DFT results

Formula	Symmetry	Case	observed	Functional	Remark	Result
alpha-NiS	P63/mmc	at 10 GPa	-	DFT (LDA)	-	density of states within about 0.2 eV of the Fermi level 0.564 states/eV per atom; mean Fermi velocity 3.806 10⁵ m/s
Cr3Si-type Mo3Si	-	-	-	DFT (r2SCAN)	-	electron-phonon coupling constant λ 0.428; electrons' mean free path at 300 K 7.554 nm
AuGeSc	P63mc	under an applied pressure of 5 GPa	AuGeSc (P63mc) at ambient pressure: volume 18.34 Å³/atom (diffraction)	DFT (r2SCAN)	-	volume 17.9 Å³/atom
GaP	-	-	electron mobility 190 cm²/(V s) (zinc blende, 300 K), hole mobility 150 cm²/(V s) (300 K, handbook's upper value for pure samples)	PBEsol on HSE06 bands+SOC	-	electron mobility at 300 K (mean over directions) 278.6 cm²/(V s); electron mobility at 300 K (in the strained plane, on average) 278.6 cm²/(V s); electron mobility at 300 K (normal to the strained plane) 278.6 cm²/(V s); hole mobility at 300 K (mean over directions) 237.0 cm²/(V s); hole mobility at 300 K (in the strained plane, on average) 237.0 cm²/(V s); hole mobility at 300 K (normal to the strained plane) 237.0 cm²/(V s)
rock-salt ZrN	Fm-3m	-	-	DFT (LDA)	-	density of states within about 0.4 eV of the Fermi level 0.315 states/eV per atom
AuCu3-type YIn3	Pm-3m	-	volume 24.33 Å³/atom (diffraction)	DFT (r2SCAN)	-	volume 24.6 Å³/atom
B11 AuTi	P4/nmm	-	-	PET-OMAD-S (machine-learned potential)	-	bulk modulus 150 GPa
bcc K	-	-	bulk modulus 3.12 GPa (298 K)	DFT (PBEsol)	-	bulk modulus 4 GPa
zinc-blende ZnSe	F-43m	+1% biaxial strain in the (111) plane	unstrained ZnSe (F-43m): density 5.27 g/cm³ (Irtran 4); unstrained ZnSe (cF8, F-43m): a = 5.66 Å	DFT (PBEsol)	-	lattice constant a 5.656 Å; density 5.300 g/cm³; mean distance to the nearest neighbour 2.441 Å; shortest distance from Se to its first shell of neighbours 2.441 Å; longest distance from Se to its first shell of neighbours 2.452 Å; strain normal to the (111) plane -0.653 %
AuIn2	Fm-3m	+3% biaxial strain in the (111) plane, other dimensions held	unstrained AuIn2 (Fm-3m): resistivity 6.3 μΩ cm (273 K), resistivity 8 μΩ cm (295 K, quoted from Jan et al.)	DFT (r2SCAN)	-	lowest optical phonon at the zone centre (negative if imaginary) 97.46 cm⁻¹; resistivity from phonons at 300 K (in the basal plane) 10.21 μΩ cm; resistivity from phonons at 300 K (along c) 10.17 μΩ cm; electron-phonon coupling constant λ 0.503; electrons' mean free path at 300 K 12.17 nm
beta-GaN	-	-	highest zone-centre phonon 552 cm⁻¹	PET-OMAD-S (machine-learned potential)	without LO-TO splitting	top optical phonon 530 cm-1
MgGeO2	R-3m	-	-	SevenNet-l3i5 (machine-learned potential)	-	elastic constant C44 54.28 GPa; Poisson's ratio (Hill average) 0.360; longitudinal speed of sound in a polycrystal 7.509 km/s; transverse speed of sound in a polycrystal 3.512 km/s; elastic Debye temperature 521.3 K
C3Nb2Ta	P-3m1	-	-	PET-OMat-S (machine-learned potential)	-	shear modulus (Hill average) 165.2 GPa; Young's modulus (Hill average) 417.5 GPa; elastic constant C11 502.5 GPa; elastic constant C12 171.7 GPa; elastic constant C13 207.3 GPa; elastic constant C33 468.7 GPa
brucite H2MgO2	-	-	a = 3.148, c = 4.768 Å (brucite type, 299 K), density 2360 kg/m³, or 2.36 g/cm³ (brucite, 288 K)	r²SCAN+D3(BJ)	-	lattice constant a 3.118 Å; lattice constant c 4.574 Å; density 2.515 g/cm³; mean distance to the nearest neighbour 1.186 Å; shortest distance from H to its first shell of neighbours 0.963 Å; longest distance from H to its first shell of neighbours 0.963 Å
BeS2Zn	P3m1	-	-	DFT (PBE)	-	lowest optical phonon at the zone centre (negative if imaginary) 111.0 cm⁻¹
AgO2Sc	P63/mmc	-	AgO2Sc (R-3m): optical gap 3.8 eV (powder, diffuse reflectance)	hybrid DFT (HSE06)	-	computed band gap 3.63 eV
CuTa2W	P4/mmm	-	-	DFT (LDA)	-	lowest optical phonon at the zone centre (negative if imaginary) 105.2 cm⁻¹
TiTaCu2	P4/mmm	-	-	WC	-	computed band gap 0.00 eV
delta-TiH2	Fm-3m	-3% biaxial strain in the (001) plane	unstrained TiH2 (Fm-3m): volume 7.42 Å³/atom (diffraction)	DFT (r2SCAN)	-	volume 7.1 Å³/atom
B1 ClLi	-	under an applied pressure of 4 GPa	ClLi (Fm-3m) at ambient pressure: volume 17.00 Å³/atom (diffraction)	DFT (PBEsol)	-	volume 14.9 Å³/atom
rock salt MgS	-	under biaxial strain of +2% in the (001) plane	unstrained MgS (NaCl type, Fm-3m): density 2.66 g/cm³	DFT (PBEsol)	-	density 2.619 g/cm³; mean distance to the nearest neighbour 2.562 Å; shortest distance from Mg to its first shell of neighbours 2.562 Å; longest distance from Mg to its first shell of neighbours 2.641 Å; strain normal to the (001) plane -1.036 %
NbTa2	P-3m1	-	-	DFT (r2SCAN)	-	resistivity times mean free path, ρλ (mean over directions) 5.749 10⁻¹⁶ Ω m²; resistivity times mean free path, ρλ (in the basal plane) 5.823 10⁻¹⁶ Ω m²; resistivity times mean free path, ρλ (along c) 5.606 10⁻¹⁶ Ω m²; Poisson's ratio (Hill average) 0.362; longitudinal speed of sound in a polycrystal 4.420 km/s; transverse speed of sound in a polycrystal 2.056 km/s
SrCa3F8	Pm-3m	-	-	DFT (PBEsol)	-	shear modulus (Hill average) 39.17 GPa; Young's modulus (Hill average) 101.6 GPa; highest zone-centre vibration of the computed cell 393.1 cm⁻¹; energy of mixing from CaF2 and SrF2 in the Fm-3m structure 11.82 meV/atom; Poisson's ratio (Hill average) 0.297; longitudinal speed of sound in a polycrystal 6.174 km/s
NbRu2Ti	Fm-3m	-	-	DFT (LDA)	-	energy of formation -0.45 eV/atom
alpha-Sn	Fd-3m	-	-	DFT (PBEsol)	-	density of states within about 0.2 eV of the Fermi level 0.072 states/eV per atom
rhombohedral FLaO	-	-	-	DFT (PBEsol)	doubtful	mean electron mass 1.58 m_e
Al2GaP2Sb	P3m1	-	-	DFT (PBEsol)	-	elastic constant C44 34.02 GPa; Poisson's ratio (Hill average) 0.267; Vickers hardness (empirical estimate) 6.048 GPa; longitudinal speed of sound in a polycrystal 5.832 km/s; transverse speed of sound in a polycrystal 3.288 km/s; elastic Debye temperature 383.1 K
Li	Im-3m	-	shear modulus 4.24 GPa (bcc, 298 K), Young's modulus 11.7 GPa (bcc), C11 13.5 GPa (cubic, single crystal, 298 K, adiabatic), C12 11.3 GPa (bcc, single crystal, 298 K, adiabatic)	DFT (PBEsol)	-	density of states within about 0.2 eV of the Fermi level 0.482 states/eV per atom; mean Fermi velocity 8.330 10⁵ m/s; shear modulus (Hill average) 4.18 GPa; Young's modulus (Hill average) 11.36 GPa; elastic constant C11 14.50 GPa; elastic constant C12 13.05 GPa
cubic InSc3	-	-	-	DFT (PBEsol)	-	bulk modulus 66 GPa
D022-Ga3Ti	-	-	-	DFT (PBEsol)	-	energy of formation -0.44 eV/atom
Ir	-	-	shear modulus 209 GPa (fcc), Young's modulus 517 GPa, C11 580 GPa (single crystal, 300 K), C44 256 GPa (single crystal, 300 K)	DFT (PBEsol)	-	density of states within about 0.4 eV of the Fermi level 0.942 states/eV per atom; shear modulus (Hill average) 243.1 GPa; Young's modulus (Hill average) 604.2 GPa; elastic constant C11 649.1 GPa; elastic constant C44 283.3 GPa; highest zone-centre vibration of the computed cell 192.5 cm⁻¹
MgO3Zn2	I-4m2	[001] axis strained by +4.5%, remaining dimensions unchanged	-	DFT (PBEsol)	-	hole mass (harmonic mean over directions) 0.647 m_e; energy relative to the unstrained cell 10.01 meV/atom; uniaxial stress, positive in tension 6.853 GPa